crystal & space group & experimental value & method & remark & volume per atom [Å³/atom] \\
\hline
perovskite potassium cobalt fluoride & #221 & volume = 13.49 Å³/atom (diffraction) & rev-vdW-DF2 & - & 13.4 \\
Zr-Ga compound Zr$_2$Ga & #140 & volume = 20.39 Å³/atom (diffraction) & HSE & - & 20.4 \\
Fe$_3$Al (triiron aluminide) & #225 & - & RPBE & - & 12.2 \\
sulvanite Cu3VS4 & P-43m & volume = 19.59 Å³/atom (diffraction) & revPBE & - & 20.8 \\
gillespite (BaFeSi$_4$O$_{10}$) & - & volume = 14.19 Å³/atom (diffraction) & optB88-vdW & - & 14.5 \\
c-Zr3N4 & I-43d & volume = 10.94 Å³/atom (diffraction) & PBE0 & - & 10.9 \\
K$_2$EuGeSe$_5$ & #14 & volume = 29.22 Å³/atom (167 K, diffraction) & revPBE & it relaxed far from the starting structure & 31.9 \\
NaCeP$_2$Se$_6$ & #14 & volume = 25.52 Å³/atom (293 K, diffraction) & optB88-vdW & - & 25.7 \\
Li2O & Fm-3m & volume = 8.18 Å³/atom (diffraction) & PET-OMat (a learned potential that was trained on PBE), at its own relaxed structure and not DFT's & - & 8.3 \\
Rb$_5$Li$_6$B$_{11}$O$_{22}$ & #5 & volume = 12.34 Å³/atom (153 K, diffraction) & r²SCAN & - & 12.4 \\
alpha-beryllium hydride & - & volume = 8.09 Å³/atom (diffraction) & OFR2 & - & 7.7 \\
tetragonal LaOCl & P4/nmm & volume = 19.46 Å³/atom (diffraction) & r²SCAN & - & 19.8 \\
211 MAX phase Nb$_2$AlC & - & - & HSEsol & - & 14.2 \\
Cs2HgSn3S8 & P212121 & volume = 30.25 Å³/atom (293 K, diffraction) & GGA-PBEsol & - & 30.4 \\
zinc-blende indium antimonide & - & volume = 33.98 Å³/atom (diffraction) & RPBE & - & 37.9 \\
GdSi (gadolinium monosilicide) & #62 & volume = 22.12 Å³/atom (diffraction) & vdW-DF-cx & - & 21.8 \\
gamma-titanium aluminide & #123 & - & optB86b-vdW & - & 16.0 \\
Zr-Ag compound Zr$_2$Ag & #139 & volume = 21.08 Å³/atom (diffraction) & rev-vdW-DF2 & - & 21.0 \\
Na$_2$ZnGe$_2$Se$_6$ & #140 & volume = 25.62 Å³/atom (293 K, diffraction) & r²SCAN+D3 & - & 25.4 \\
hexagonal Mn5Si3 & P63/mcm & volume = 12.38 Å³/atom (diffraction) & rVV10 & - & 11.6 \\
Ni$_3$S$_4$ (trinickel tetrasulfide) & #227 & volume = 16.05 Å³/atom (diffraction) & PBE0 & - & 15.9 \\
tungsten boride W$_5$B$_{21}$ & #176 & - & BEEF-vdW & - & 8.6 \\
La-Pt compound LaPt & #63 & - & vdW-DF3-opt2 & - & 24.9 \\
AlB2-type chromium diboride & - & volume = 7.82 Å³/atom (diffraction) & HSE & - & 7.9 \\
NaB$_3$O$_5$ (sodium triborate) & #14 & volume = 11.12 Å³/atom (diffraction) & HSE06+D3 & - & 10.9 \\
MnV2O4 & Fd-3m & volume = 11.04 Å³/atom (diffraction) & r²SCAN+D3 & D3 may have made this false & 10.7 \\
ZnBr$_2$ (zinc bromide) & #142 & volume = 29.42 Å³/atom (diffraction) & r²SCAN & - & 31.1 \\
hcp dysprosium & - & volume = 31.52 Å³/atom (diffraction) & MS2 & - & 30.4 \\
potassium palladium selenide K$_2$PdSe$_{10}$ & #55 & - & revPBE & it relaxed far from the starting structure & 41.4 \\
Sc-Sn compound Sc$_5$Sn$_3$ & #193 & volume = 22.85 Å³/atom (diffraction) & RPBE & - & 24.3 \\
YInO$_3$ (yttrium indium oxide) & #185 & volume = 13.86 Å³/atom (diffraction) & RPBE & - & 14.7 \\
Pb$_2$VO$_2$(SeO$_3$)$_2$Cl & #4 & volume = 15.75 Å³/atom (293 K, diffraction) & r²SCANh & - & 15.8 \\